{"formula": "Zn3As2O6", "sg": "Pbam", "case": "(121) surface", "xc": "DFT (r2SCAN)", "ionization potential (IP) [eV]": 6.4}
{"formula": "cubic Lu3SnO", "sg": "No. 221", "xc": "DFT (r2SCAN)", "shear modulus G [GPa]": 27, "modulus of elasticity [GPa]": 73}
{"formula": "Th2Ge", "sg": "I4/mcm", "case": "(211) surface", "xc": "r2SCAN+rVV10", "WF [eV]": 3.5}
{"formula": "rhombohedral KBiTe2", "sg": "No. 166", "xc": "DFT (r2SCAN)", "formation energy of the most stable exchange antisite pair [eV]": 1.19}
{"formula": "Ca3La4O9", "sg": "Cc", "case": "(100) surface", "xc": "DFT (r2SCAN)", "γ_surf [J/m²]": 1.1}
{"formula": "hexagonal Nb3Te4", "sg": "No. 176", "xc": "r2SCAN+rVV10", "mean atomic volume [Å³/atom]": 26, "measured": "volume 25.69 Å³/atom (diffraction)"}
{"formula": "tetragonal NaSn3Se4", "sg": "No. 139", "case": "(105) facet", "xc": "r2SCAN+rVV10", "WF [eV]": 4.5}
{"formula": "monoclinic SnTeS", "sg": "No. 14", "xc": "DD-r2SCANH with spin-orbit coupling", "DD-r²SCANH direct–fundamental gap difference Eg,dir − Eg [eV]": 0.23}
{"formula": "trigonal La4Se2Cl3", "sg": "No. 164", "xc": "r2SCAN+rVV10", "ΔHf [eV/atom]": -2.3}
{"formula": "hexagonal NbS", "sg": "No. 187", "xc": "DFT (PBEsol)", "ΔHf [eV/atom]": -1.1}
{"formula": "trigonal CsNaSn", "sg": "No. 164", "xc": "r2SCAN+rVV10", "D_calc [g/cm³]": 2.87, "E_hull (compound itself excluded from the hull) [meV atom⁻¹]": 65, "atomisation energy per atom [eV/atom]": 2.02, "DOS at the Fermi level [per eV per atom]": 0.22}
{"formula": "orthorhombic Cu2SiTe2Se", "sg": "No. 36", "xc": "HSE06 with spin-orbit coupling", "calculated energy gap [eV]": 0.9}
{"formula": "orthorhombic CaTiO3", "sg": "Pnma", "xc": "r2SCAN+rVV10", "D_calc [g/cm³]": 4.09, "E_hull (compound itself excluded from the hull) [meV atom⁻¹]": -40, "atomisation energy per atom [eV/atom]": 6.64, "measured": "density 4.03 g/cm³ (perovskite, 293 K)"}
{"formula": "MgZn3S4", "sg": "P-43m", "case": "As on S's site", "xc": "the study of a defect (r2SCAN, against HSE06's band edges)", "defect formation energy at mid-gap under the most favorable growth conditions [eV]": 1.15}
{"formula": "tetragonal CaMgSb", "sg": "No. 129", "xc": "r2SCAN+rVV10", "calculated energy gap [eV]": 0.0}
{"formula": "La2W2O9", "sg": "P-1", "xc": "hybrid DFT (HSE06)", "calculated direct band gap [eV]": 4.48, "calculated band gap in the presence of spin-orbit coupling [eV]": 4.46}
{"formula": "orthorhombic La3Ga4Ge4", "sg": "No. 71", "case": "neutral gallium vacancy defect", "xc": "r2SCAN+rVV10", "total magnetic moment change ΔM upon vacancy formation [μ_B]": 0.00}
{"formula": "Sc2SiO5", "sg": "C2/c", "xc": "DFT (r2SCAN)", "mean atomic volume [Å³/atom]": 12}
{"formula": "orthorhombic Ba3Sr4O7", "sg": "No. 71", "xc": "hybrid DFT (HSE06)", "calculated energy gap [eV]": 3.9}
{"formula": "monoclinic CaGeO3", "sg": "No. 14", "xc": "DFT (r2SCAN)", "r2SCAN high-frequency relative permittivity": 3.14}
{"formula": "rhombohedral K3Au3Sb2", "sg": "No. 166", "xc": "DFT (r2SCAN)", "mean atomic volume [Å³/atom]": 31, "measured": "volume 29.83 Å³/atom (diffraction)"}
{"formula": "Ho2Al3", "sg": "Fdd2", "case": "(301) surface", "xc": "DFT (r2SCAN)", "γ_surf [J/m²]": 1.4}
{"formula": "Sn16Sb(BF4)7F28", "sg": "Cm", "xc": "hybrid DFT (HSE06)", "calculated energy gap [eV]": 4.7}
{"formula": "cubic BiPtSe", "sg": "No. 198", "case": "(211) facet", "xc": "RPBE", "γ_surf [J/m²]": 0.3}
{"formula": "monoclinic SmHfF7", "sg": "No. 14", "xc": "DFT (r2SCAN)", "shear modulus G [GPa]": 32, "modulus of elasticity [GPa]": 79}
{"formula": "Ag4Hg3Sn2Se9", "sg": "P1", "xc": "DFT (r2SCAN)", "static dielectric constant ε0": 18}
{"formula": "Fe5Co4Ge", "sg": "C2/m", "xc": "DFT (r2SCAN)", "magnetic moment per atom [μB/atom]": 2.1}
{"formula": "rhombohedral ordered Ga0.5Al0.5Sb", "sg": "No. 160", "xc": "DFT (r2SCAN)", "calculated energy gap [eV]": 0.7}
{"formula": "orthorhombic BaSi2O5", "sg": "No. 64", "xc": "DFT (r2SCAN)", "shear modulus G [GPa]": 37, "modulus of elasticity [GPa]": 100}
{"formula": "monoclinic Zn8Ta15WN32", "sg": "No. 8", "case": "(001) facet", "xc": "DFT (r2SCAN)", "γ_surf [J/m²]": 1.4}
{"formula": "trigonal SrZrTeO6", "sg": "No. 149", "case": "(0001) facet", "xc": "DFT (r2SCAN)", "remark": "may be polar", "γ_surf [J/m²]": 1.9}
{"formula": "tetradymite (Bi2Te2S)", "sg": "No. 166", "xc": "the study of doping limits (r2SCAN+rVV10, against HSE06's band edges)", "EF − EV at the p-type doping limit [eV]": -0.10, "n-type dopability limit below the conduction-band minimum (CBM) [eV]": -0.28}